DFT results

formula; symmetry; method; result; expt.
Ag2BaGe2; I4/mmm, No. 139; DFT (r2SCAN); cell volume per atom 23.0 A^3/atom; volume 22.42 Å³/atom (diffraction)
ZrRb2Br6; Fm-3m, No. 225; hybrid DFT (HSE06); calculated smallest direct band-gap energy E_g,dir 3.77 eV; -
In2AgS3I; Cm, No. 8; DFT (r2SCAN); r2SCAN electronic dielectric constant 5.74; -
Rh5LaSi2; I4/mmm, No. 139; DFT (r2SCAN); magnetic moment 0.00 μB/atom; -
Ag2SrGe2; I4/mmm, No. 139; DFT (r2SCAN); cell volume per atom 21.5 A^3/atom; volume 21.49 Å³/atom (diffraction)
Ag2MgI4; I-42m; evGW0 from PBE; lowest direct quasiparticle bandgap at the evGW₀ level 4.10 eV; -
Mg2VN3; Cmc21; DFT (r2SCAN); E_form -1.16 eV per atom; -
cubic K2SnCl6; Fm-3m; r²SCAN+rVV10; magnetic moment 0.00 μB/atom; -
Ca2AsBr; R-3m, No. 166; r²SCAN+rVV10; magnetic moment 0.00 μB/atom; -
Ba2PCl; R-3m, No. 166; r²SCAN+rVV10; E_form -2.00 eV per atom; -
Ba2SbBr; R-3m, No. 166; r²SCAN+rVV10; magnetic moment 0.00 μB/atom; -
BiNaSe2; R-3m, No. 166; DD-r²SCANH with spin-orbit coupling; excess of the smallest direct bandgap over the fundamental bandgap at the DD-r2SCANH level 0.08 eV; -